Calculated properties

compound & space group & method & atomic volume [Å^3/atom] & experimental value \\
\hline
hexagonal copper scandium oxide (CuScO$_2$) & P$\bar{6}$m2 & GGA-PBEsol & 12.0 & CuScO2 (P63/mmc): volume 12.77 Å³/atom (50 K, diffraction) \\
tetragonal PbSiC$_2$ & P$\bar{4}$m2 & r2SCAN+SOC & 13.9 & - \\
SrCl2 & Pnnm & r²SCAN & 32.8 & SrCl2 (Fm-3m): volume 28.23 Å³/atom (diffraction) \\
Cd2Mn2PAs & P4mm & GGA-PBEsol & 16.6 & - \\